Computed values

With HSE, we obtain for orthorhombic yttrium orthochromite (ferromagnetic) a calculated E_g of 3.96 eV. Calculations on ordered Cd0.5Zn0.5Se (P3m1) with GGA-PBE yield a calculated minimum direct band gap of 0.785 eV. Experiment gives Cd0.5Zn0.5Se (alloy, F-43m) a band gap of 2.1 eV (experimental value quoted from Adachi's 2009 compilation). Calculations on ordered CuS0.5Se0.5 (P3m1) (at p = 10 GPa) with GGA-PBE yield a mean density of states in a window of roughly ±0.4 eV centred on E_F of 0.306 states/eV per atom. With PET-OMAD-S (machine-learned potential), we obtain for Na4AgAlSn2 (C2/m) a V/N of 26.0 Å³/atom. Calculations on NaLaZr2O6 (Amm2) with GGA-PBE (remark: doubtful: the cell isn't fully relaxed) yield a hole eff. mass (directional harmonic avg.) of 1.472 m_e. Calculations on RuFe2Pt (P4/mmm) (ε_[110] = +0.8%, uniaxial) with GGA-PBEsol yield a magnetic moment of 0.00 μB/atom. With GGA-PBEsol, we obtain for ordered BaZr0.5Ti0.5O3 (P4/mmm) (ε_[001] = -1%, uniaxial) a V/N of 13.6 Å³/atom. Calculations on NaCd (Pmmn) (+1.2% uniaxial strain along [100]) with GGA-PBEsol yield a mean density of states in a window of roughly ±0.2 eV centred on E_F of 0.394 states/eV per atom, an energy difference ΔE with respect to the unstrained lattice of 0.308 meV per atom and a tension-positive uniaxial stress of 0.531 GPa. With GGA-PBEsol, we obtain for Pb2NbSnO6 (Pmm2) a ΔE_f of -1.78 eV/atom. Calculations on 3R-copper indium oxide with PET-OMAD-S+D3(BJ) (machine-learned potential) yield a V/N of 13.4 Å³/atom. Experimentally, it has a volume of 13.60 Å³/atom (diffraction). With LAK, we obtain for ordered KCl0.75Br0.25 (Pmmm) (under biaxial strain of -1.2% in the (010) plane) (remark: doubtful) a hole eff. mass (directional harmonic avg.) of 0.985 m_e. Calculations on InBN2 (P-4m2) with revPBE yield a hole eff. mass (directional harmonic avg.) of 0.295 m_e, a Hill shear modulus of 104.2 GPa, a Hill Young's modulus E_H of 264.6 GPa, a C11 of 358.6 GPa and a C12 of 61.22 GPa. With SevenNet-l3i5 (machine-learned potential), we obtain for Na2OsS4 (P-62m) a ΔE_f of -0.43 eV/atom. Calculations on a sheet of GaSBr with GGA-PBEsol yield a mean nearest-neighbor separation of 2.443 Å, a vertical height h between the lowest and highest atoms of 5.555 Å, a lattice constant a of 3.517 Å, a unit cell dimension b of 5.000 Å and a Ga-site bond length averaged over the 6 nearest neighbours of 2.483 Å. With LDA, we obtain for 3C-barium ruthenium trioxide (at p = 4 GPa) (remark: doubtful) a magnetic moment of 0.19 μB/atom. In the lab, BaRuO3 (3C cubic perovskite, Pm-3m) at ambient pressure shows a saturation moment per atom of 0.16 μB. Calculations on a nanosheet of ordered W0.5Mo0.5S2 with GGA-PBE yield a mean nearest-neighbor separation of 2.414 Å, a vertical height h between the lowest and highest atoms of 3.135 Å, a lattice constant a of 3.185 Å, a unit cell dimension b of 5.518 Å and a S-site bond length averaged over the 3 nearest neighbours of 2.416 Å. Calculations on ordered Mo0.75W0.25Se2 (Pmm2) with PBE+D3(BJ) yield a calculated minimum direct band gap of 1.036 eV. With GGA-PBEsol, we obtain for SbFeSe3 (R3) (ε_[11-20] = -0.8%, uniaxial) a V/N of 22.0 Å³/atom. With r²SCAN, we obtain for niobium monophosphide (NbP) (I41md) (under biaxial strain of -3% in the (001) plane) a calculated E_g of 0.00 eV. Measurements on unstrained NbP (non-centrosymmetric tetragonal, I41md) find a band gap of 0 eV (metallic, no gap). With PET-OMat-S (machine-learned potential), we obtain for C5SiN8 (I-4) a wavenumber of the lowest-lying optical phonon at the Brillouin zone centre (negative if imaginary) of 275.9 cm-1. Calculations on InGa2N3 (Cm) (+3% biaxial strain in the (001) plane, other dimensions held) with GFN1-xTB (tight binding) yield an energy difference ΔE with respect to the unstrained lattice of 15.91 meV per atom and a mean in-plane stress (negative in compression) of 5.549 GPa. Calculations on MgAl2SiO6 (P-3m1) (under biaxial strain of +3% in the (0001) plane) with LDA (VWN) yield an average electron effective mass of 0.43 m_e. Calculations on lead(II) selenide (PbSe) (Pm-3m) with rev-vdW-DF2 yield a Fermi-surface average of v_F of 4.673 10⁵ m/s and an energy relative to the rock-salt phase of 209.0 meV per atom. Calculations on GaAlSb2 (P3m1) (+0.75% uniaxial strain along [11-20]) with PBE+D3 yield a hole eff. mass (directional harmonic avg.) of 0.094 m_e. With GGA-PBEsol, we obtain for ferruccite (sodium fluoborate) (Cmcm) a lattice constant a of 6.831 Å, a unit cell dimension b of 6.167 Å, a c of 6.837 Å, a crystallographic density D_x of 2.532 g/cm^3 and a mean nearest-neighbor separation of 1.559 Å. In the lab, it shows a = 6.842, b = 6.272, c = 6.795 Å (293 K, synchrotron powder XRD, on the paper's own axes) and a density of 2.47 g/cm³ (293.15 K). Calculations on MgIn2As2 (R-3m) with GGA-PBE (remark: without LO-TO splitting) yield a highest Γ-point phonon frequency of 209 cm-1. Calculations on MoNb2CN2 (P3m1) with PET-OMAD-S (machine-learned potential) yield a Hill shear modulus of 63.46 GPa, a Hill Young's modulus E_H of 176.9 GPa, a C11 of 416.4 GPa, a C12 of 191.7 GPa, a C13 of 229.1 GPa and a C33 of 360.0 GPa. With GGA-PBEsol, we obtain for Fe5Co2Ni3 (P2/m) (ε_[010] = -2%, uniaxial) a mean density of states in a window of roughly ±0.2 eV centred on E_F of 0.989 states/eV per atom, a spin polarization near E_F of -33.75 %, a largest atomic spin magnetic moment of 2.454 μ_B, an energy difference ΔE with respect to the unstrained lattice of 2.953 meV per atom and a tension-positive uniaxial stress of -4.480 GPa. Calculations on Ba4Zr3SnO12 (P4/mmm) (under biaxial strain of +2% in the (001) plane) with GGA-PBE yield a V/N of 15.4 Å³/atom. Calculations on LiLaSnP2 (Pmmm) with PET-OMAD-S (machine-learned potential) (remark: without LO-TO splitting) yield a highest Γ-point phonon frequency of 322 cm-1. With GFN1-xTB (tight binding), we obtain for Ga4P3N (Cm) a V/N of 20.2 Å³/atom. With GGA-PBEsol, we obtain for rutile hafnium dioxide a ΔE_f of -3.59 eV/atom. In the lab, HfO2 (phase not stated) shows a formation enthalpy of -266 kcal/mol, or -3.84 eV/atom (298 K).